## LiSn2I5 (C2), -1% uniaxial strain along [100]
DFT-PBEsol results
atomic volume: 37.7 Å^3/atom

## Al4CO4 (Cmc21), +0.5% biaxial strain in the (001) plane
DFT-PBEsol results
atomic volume: 12.5 Å^3/atom
expt.: unstrained Al4CO4 (Cmc21): volume = 12.46 Å³/atom (diffraction)

## In₂AlGa₃N₆ (P1, triclinic)
GFN1-xTB (tight binding) results
atomic volume: 14.0 Å^3/atom

## Mg₂PbSe₄ (I4̄2m, tetragonal)
MS-PBEl results
atomic volume: 30.8 Å^3/atom

## MgHg5Se4Te2 (P3m1), -2% biaxial strain in the (0001) plane
PET-MAD-S 1.6 (machine-learned potential) results
atomic volume: 30.4 Å^3/atom

## Ga3AlN4 (R3m)
DFT-PBEsol results
atomic volume: 11.2 Å^3/atom

## RbRaF6 (Pm-3)
DFT (r2SCAN) results
atomic volume: 17.5 Å^3/atom

## tetragonal HfO₂, biaxial ε∥ = -3%, (110) plane
DFT (r2SCAN) results
atomic volume: 10.4 Å^3/atom
expt.: unstrained HfO2 (P21/c): volume = 11.53 Å³/atom (diffraction)

## CuSc3N2S2 (P-4m2)
MACE-MPA-0 (machine-learned potential) results
atomic volume: 16.9 Å^3/atom

## BaNiZnBr₆ (P312, trigonal)
DFT (r2SCAN) results
atomic volume: 30.7 Å^3/atom

## 6H-SiC (P63mc), at 2.5 GPa
PET-OMat-S (machine-learned potential) results
atomic volume: 10.4 Å^3/atom
expt.: SiC (6-layer polytype, P63mc) at ambient pressure: volume = 10.36 Å³/atom (diffraction)

## Hf₂PtAu (Cmmm, orthorhombic)
DFT-PBEsol results
remark: doubtful: it relaxed to a cell whose proportions differ from the given one's by over 8%
atomic volume: 18.4 Å^3/atom